PBE predicts that Ba2OTe in P3m1 has a formation enthalpy of -1.79 eV per atom.
PBE predicts that Fe4Co3Pt in Cmmm has a formation enthalpy of -0.06 eV per atom.
PET-OMat-S (machine-learned potential) gives Co3SeSn2S in R3m a formation enthalpy of -0.29 eV per atom.
PBE predicts that Hf2LaNaO6 in P4/mmm has a formation enthalpy of -3.27 eV per atom.
PBE gives Sn3HfO8 in P2/m a formation enthalpy of -2.09 eV per atom.
As measured, Re2N (phase not stated) has a formation enthalpy of 1 kcal/mol (298 K). RPBE gives Re2N in P6_3/mmc (remark: doubtful: it includes the strain energy of another functional's geometry) a formation enthalpy of 0.02 eV per atom.
PET-OMat-S (machine-learned potential) gives Ti3YN4 in Pm-3m a formation enthalpy of -1.57 eV per atom.
LDA predicts that Co2Fe3Mn3 in P-4m2 (remark: doubtful: it includes the strain energy of another functional's geometry) has a formation enthalpy of 0.14 eV per atom.
PBE predicts that LuBiAl2O6 in P4/mmm has a formation enthalpy of -2.53 eV per atom.
As measured, Cu2Te (phase not stated) has a formation enthalpy of -41.8 kJ/mol (298.15 K). PBE predicts that cuprous telluride in Imm2 has a formation enthalpy of 0.14 eV per atom.
MACE-MPA-0+D3(BJ) (machine-learned potential) gives Pb2ZrTiO6 in P4mm a formation enthalpy of -2.57 eV per atom.
rev-vdW-DF2 gives Sn2CuSbBr8 in P4mm a formation enthalpy of -0.63 eV per atom.
LDA predicts that Na2Rb2OBr2 in I4/mmm (remark: doubtful: it includes the strain energy of another functional's geometry) has a formation enthalpy of -1.54 eV per atom.
When Ga2Y (P6/mmm) is measured, the formation enthalpy is -204.3 kJ/mol, or -0.7058 eV/atom (powder, high-temperature direct synthesis calorimetry). revTPSS predicts that Ga2Y in P6/mmm (remark: doubtful: it includes the strain energy of another functional's geometry) has a formation enthalpy of -0.76 eV per atom.
PBE predicts that Ti4CN3 in Pmmm (remark: doubtful: it includes the strain energy of another functional's geometry) has a formation enthalpy of -1.52 eV per atom.
r2SCAN+rVV10 gives Li4GeSiS6 in Cm (remark: doubtful: it includes the strain energy of another functional's geometry) a formation enthalpy of -1.16 eV per atom.
PBE predicts that WVO5 in I4mm has a formation enthalpy of -2.11 eV per atom.
revPBE+D3(BJ) predicts that B5P4Sb in Imm2 (remark: doubtful: it includes the strain energy of another functional's geometry) has a formation enthalpy of -0.25 eV per atom.
r2SCAN gives Zr3HfO8 in Pm (remark: doubtful: it includes the strain energy of another functional's geometry) a formation enthalpy of -3.80 eV per atom.
PBEsol predicts that ZnPbSeTe in R3m has a formation enthalpy of -0.32 eV per atom.
optB86b-vdW predicts that TiZrCa2O6 in I4/m (remark: doubtful: it includes the strain energy of another functional's geometry) has a formation enthalpy of -3.45 eV per atom.
PBEsol predicts that Nb2VCN2 in P3m1 has a formation enthalpy of -0.98 eV per atom.
LDA gives CuPbS2 in P4/mmm a formation enthalpy of -0.17 eV per atom.
PET-OMAD-S (machine-learned potential) gives Zn3K2P2Br2 in Ima2 (remark: doubtful) a formation enthalpy of -0.71 eV per atom.
As measured, Ni2Si (Pnma) has a formation enthalpy of -140.7 kJ/mol (298 K). PBE predicts that hexagonal dinickel silicide has a formation enthalpy of -0.50 eV per atom.
Experimentally, Co3Mo (P63/mmc) has a formation enthalpy of -21.2 kJ/mol, or -0.05493 eV/atom (298 K, solid-electrolyte emf data). PET-OMat-S (machine-learned potential) predicts that D019 Co3Mo has a formation enthalpy of -0.07 eV per atom.
PBE+D3 gives Ga5InNAs5 in P3m1 (remark: doubtful: it includes the strain energy of another functional's geometry) a formation enthalpy of -0.15 eV per atom.
r2SCAN+D3(BJ) predicts that GaInSbAs in Cm has a formation enthalpy of -0.27 eV per atom.
PBEsol predicts that BiIn3Ag3Sb in Pmm2 has a formation enthalpy of 0.08 eV per atom.
LAK predicts that TiKOSe in Pmm2 (remark: doubtful: it includes the strain energy of another functional's geometry) has a formation enthalpy of -1.82 eV per atom.
PBE predicts that Sr2Ge2As3Cl3 in Cm has a formation enthalpy of -0.97 eV per atom.
Measurements on SrZrO3 (Pnma) find a formation enthalpy of -422.6 kcal/mol (298 K). PBEsol predicts that SrZrO3 in Imma has a formation enthalpy of -3.39 eV per atom.